First-principles data

## cadmium selenide (CdSe), thin (10-10)-oriented layer, approximately 8 Å thick, with Te on the outermost Se sites
PBE results
calculated VBM–CBM gap: 0.99 eV

## intermetallic Li3Cd(110) surface (Fm-3m, No. 225), film 9.3 angstroms in thickness
LDA results
calculated VBM–CBM gap: 0.00 eV

## α-SnSe (Pnma)
HSE06@PBE results
calculated VBM–CBM gap: 0.98 eV
experimental value: band gap = 0.8 eV (orthorhombic layered (GeS type), single crystal, 300 K, optical reflectance)

## δ-AuSn (P63/mmc), (11-20) surface, 6.5 Å film
PBE results
calculated VBM–CBM gap: 0.00 eV
experimental value: bulk AuSn (B8_1, P63/mmc): band gap = 0 eV (a metal, no gap)

## lutetium barium copper oxide (LuBa2Cu3O6) (P4/mmm, No. 123)
r2SCAN results
calculated VBM–CBM gap: 0.00 eV

## ordered Ge0.25Si0.75(110) surface (Cmcm, No. 63), 12.7 Å thick hydrogen-passivated film
HSE06@PBE results
calculated VBM–CBM gap: 1.50 eV

## orthorhombic SrZrO3(100) surface (Pnma, No. 62), film 8.8 angstroms in thickness
HSE06 results
calculated VBM–CBM gap: 5.03 eV

## Cs2TiBrICl4 (I4mm, No. 107)
B3LYP results
calculated VBM–CBM gap: 2.53 eV

## Ba2ZrMnO6 (P4/mmm)
PBE results
remark: not the ground state
calculated VBM–CBM gap: 0.00 eV

## TiPt3, (111) film, about 9 Å thick, with Ir for the outermost Pt
r2SCAN results
calculated VBM–CBM gap: 0.00 eV

## La2ScInO6 (P21/c)
B3LYP results
calculated VBM–CBM gap: 6.37 eV

## aluminum tantalum oxide (AlTaO4) (C2/m, No. 12), (100) slab, film 11.6 angstroms in thickness
LDA results
calculated VBM–CBM gap: 3.71 eV